HfTaNb2Ge2 in I4mm
functional: PET-MAD-S 1.6 (machine-learned potential)
remark: without LO-TO splitting
highest-frequency Γ mode without LO–TO splitting: 287 cm^-1

B8 barium oxide, +2.4% uniaxial strain along [1-100]
functional: rigid-ion Morse (force field)
remark: without LO-TO splitting
highest-frequency Γ mode without LO–TO splitting: 461 cm^-1
lab value: unstrained BaO (Fm-3m): highest zone-centre phonon 146 cm⁻¹ (infrared TO mode)

MgCd4O5 in I4/m, -1% biaxial strain in the (100) plane
functional: HSE
remark: without LO-TO splitting
highest-frequency Γ mode without LO–TO splitting: 453 cm^-1

Zr3S2Se4 in P-3m1, -2% biaxial strain in the (0001) plane
functional: GFN1-xTB (tight binding)
remark: doubtful: it relaxed to a cell whose proportions differ from the given one's by over 8%; without LO-TO splitting
highest-frequency Γ mode without LO–TO splitting: 282 cm^-1